First-principles data

r2SCAN meta-GGA predicts that Sr₂TaN₃ in C2/c, no. 15 has a mean atomic volume of 17.8 A^3/atom. As measured, Sr2TaN3 (C2/c) has a volume of 17.68 Å³/atom (diffraction).
r2SCAN meta-GGA predicts that Y₄Zr₃O₁₂ in P1̄, no. 2 has a mean atomic volume of 13.3 A^3/atom.
r2SCAN meta-GGA gives Rb₂Mn₃O₄ in Ibam, no. 72 a mean atomic volume of 16.0 A^3/atom.
r2SCAN+rVV10 gives RbBS₂ in R3̄c, no. 167 a mean atomic volume of 26.5 A^3/atom. Measurements on it find a volume of 26.48 Å³/atom (diffraction).